DFT results

[HSE06] TeO3 (No. 167): calculated widest band gap in the vicinity of the Fermi level = 3.015 eV, calculated E_LUMO − E_HOMO = 3.015 eV; vs observed: band gap 3.25 eV (VF3-type rhombohedral (phase I, beta-TeO3), powder)
[SOGGA11-X] CuPN2 (No. 122), Mo atom occupying a P lattice site, 10% Mo: calculated widest band gap in the vicinity of the Fermi level = 3.868 eV, calculated E_LUMO − E_HOMO = 3.868 eV, total magnetic moment per cell = 1 μB
[GW (G0W0 from r2SCAN)] H2NiSeO5 (No. 15), neutral vacancy on the O sublattice (next to 2 H), 36-atom cell: calculated widest band gap in the vicinity of the Fermi level = 5.327 eV, calculated E_LUMO − E_HOMO = 5.327 eV
[HSE06] CdZn3Se2Te2 (No. 25): calculated widest band gap in the vicinity of the Fermi level = 1.661 eV, calculated E_LUMO − E_HOMO = 1.661 eV
[DD-r2SCANH] Mg2LaTaN4 (No. 31), As atom occupying a N lattice site (site 1 of 3), 1 in 16: calculated widest band gap in the vicinity of the Fermi level = 3.656 eV, calculated E_LUMO − E_HOMO = 3.656 eV
[HSEsol] HfSnSe4 (No. 164), Ga atom occupying a Sn lattice site, 1 in 6 (remark: doubtful: a hybrid seldom loses a moment, so this one has probably kept a false state from its start): calculated widest band gap in the vicinity of the Fermi level = 1.005 eV, calculated E_LUMO − E_HOMO = 0.000 eV, total magnetic moment per cell = 0.000 μB, maximum spin magnetic moment on a single atom = 0.001 μB
[DD-RSH-CAM] LiLuSTe (P3m1), I substituting for Te, 1 in 9: calculated widest band gap in the vicinity of the Fermi level = 2.329 eV, maximum spin magnetic moment on a single atom = 0.081 μB
[DD-RSH-CAM] YRhZn4 (No. 216): calculated widest band gap in the vicinity of the Fermi level = 0.313 eV, calculated E_LUMO − E_HOMO = 0.313 eV